DFT results

As measured, unstrained AgTcO4 (I41/a) has a volume of 13.84 Å³/atom (100 K, diffraction).
Task: estimate the PET-OMAD-S (machine-learned potential) result for scheelite-type AgTcO4 (I41/a) (+1% uniaxial strain along [001]).
Answer: volume 13.1 Å³/atom

Task: estimate the PBEsol result for ordered Ta0.5Nb0.5P (No. 156).
Answer: volume 18.7 Å³/atom